Computed values

compound	space group	system	theory	remark	result	lab value
BaMn2Ge2(100)	I4/mmm	4.0 Å film	HSEsol	doubtful: it includes the strain energy of another functional's geometry	surface energy 0.95 J/m²	-
Pd2Au3CuSn6	P-3m1	-	PET-OMat-S (machine-learned potential)	without LO-TO splitting	top optical phonon 193 cm⁻¹	-
Ti3Ta4NbC4	P3m1	point defect W_Nb, 1 in 4	MACE-MPA-0 (machine-learned potential)	-	substitution energy 0.77 eV	-
Y2AuZn5	P2_1/m	point defect Sn_Zn (6-fold site), 1 in 20	r2SCAN	-	density of states within about 0.4 eV of the Fermi level 0.493 states/eV per atom	-
Mg2Sn5(100)	P4/mbm	15.6 Å film	HSE06	-	calculated band gap 0.00 eV	-
VRuMo2O10	P4	neutral O vacancy (next to 1 V), 28-atom cell, from the pure elements	PBEsol	-	defect formation energy 3.19 eV	-
ScNi	-	slab model of the (110) surface, about 9 Å thick	BEEF-vdW	-	density of states within about 0.2 eV of the Fermi level 0.669 states/eV per atom	-
Mg3S2Te	Cm	-	HSEsol	-	calculated band gap 2.89 eV	-
MgAg3Zn3	P63/m	(0001) surface, 9.0 Å film	HSE06	-	calculated band gap 0.00 eV	-
ZrMoTiSe3Te3	Cm	-	LDA	doubtful: it includes the strain energy of another functional's geometry	energy of formation -0.72 eV per atom	-
Ti3W4	R-3m	(0001) surface, 6.3 Å film	HSE12s	doubtful: it includes the strain energy of another functional's geometry	surface energy 3.69 J/m²	-
KCo2Se2	I4/mmm	-	PBEsol	-	volume 18.8 Å³ per atom	-
NiSnF6	R-3	point defect Pt_Sn, 1 in 4	HSE06	-	calculated widest gap near the Fermi level 4.375 eV; calculated gap between filled and empty levels 4.375 eV; net spin moment of the cell 8 μB; largest spin moment on one atom 1.816 μB	-
Fr2AsOF5(100)	I4mm	12.7 Å film	LDA	doubtful: it includes the strain energy of another functional's geometry	surface energy 0.16 J/m²	-
Ni5SbGe2S8	P1	close pair	LDA	-	density of states within about 0.4 eV of the Fermi level 0.651 states/eV per atom	-
Sr2Zn4Ga3Ge	C222	neutral point defect Zn_Ga (5-fold site), 30-atom cell	r2SCAN	-	mean outward shift of the defect site's first shell of neighbours 0.011 Å; largest shift of a host atom 0.030 Å	-
Zr2V2CuAg3Ga8	Fmm2	-	r2SCAN+D3(BJ)-ATM	doubtful: the cells may be in different spin or electronic states, so their differences needn't come from the stated change	density of states within about 0.4 eV of the Fermi level 0.551 states/eV per atom	-
Ta4TiC5	R-3m	Si substituting for C (site 2 of 3), 1 in 20	PET-MAD-S 1.6 (machine-learned potential)	-	substitution energy 3.42 eV	-
ordered Mg0.25Zn0.75O(010)	P2_1/m	7.5 Å film	HSE06	-	calculated band gap 1.77 eV	Mg0.25Zn0.75O (alloy, wurtzite, P63mc): band gap 3.8 eV (film, 300 K, optical absorption)
In6TeSe3S4	P1	-	PET-OMat-S (machine-learned potential)	-	transverse speed of sound in a polycrystal 2.021 km/s; elastic Debye temperature 226.9 K	-
L1₂-ordered Pt3Ag	-	-	r2SCAN+D3(BJ)	-	density of states within about 0.4 eV of the Fermi level 0.798 states/eV per atom	-
ordered InSe0.75S0.25	P3m1	neutral point defect H_i, 32-atom cell	LDA	doubtful: the moment doesn't fit the electron count, so bands are partly filled on this k-mesh	net spin moment of the cell 0.554 μB; largest spin moment on one atom 0.078 μB	-
SrPtO3	R-3	-	HSE06	-	calculated band gap 3.14 eV	-
SrPt4P6	C2/c	point defect Y_Sr, 1 in 4	HSE06	-	substitution energy -0.04 eV	-